Computed values

formula	space group	case	functional	result	experiment
VMoP2	P-3m1	-	PET-MAD-S 1.6 (machine-learned potential)	formation enthalpy -0.79 eV/atom	-
beta-thorium disilicide	-	-	DFT-r2SCAN	unit-cell parameter a 4.113 angstrom; c-axis length 4.178 angstrom	a = 4.136, c = 4.126 Å (AlB2 type, low-temperature form)
Sr2InNbO6	P21/c	-	MACE-MPA-0 (machine-learned potential)	average volume per atom 13.9 Å³/atom	volume 13.35 Å³/atom (diffraction)
Ni8Cu3	C2/m	neutral missing copper atom (next to 2 Cu and 10 Ni), 33-site supercell	DFT-PBEsol	electronic DOS in a window of about ±0.4 eV centered on the Fermi energy 1.446 states/eV per atom; near-EF spin polarization -51.05 %; total spin magnetic moment of the cell 12.56 μB; maximum local spin moment 0.667 μB	-
Sc3Ag2Ga4	C2/m	(010) slab, 8.8 Å thick film	DFT-r2SCAN	electronic DOS in a window of about ±0.2 eV centered on the Fermi energy 0.477 states/eV per atom	-
HfWMo2Si8	Cmmm	neutral carbon interstitial, 24-site supercell	DFT-r2SCAN	electronic DOS in a window of about ±0.4 eV centered on the Fermi energy 0.261 states/eV per atom	-
RhInBi	F-43m	(110) surface, 16.0 Å film	DFT-r2SCAN	surface energy per unit area 0.76 J/m²	-
WB	-	(100) film, about 10 Å thick, with Fe for the outermost W	PBEsol+DMFT	maximum dynamically screened moment of a d shell in the paramagnetic state 1.567 μB; largest instantaneous d-shell moment m_inst 2.192 μB	-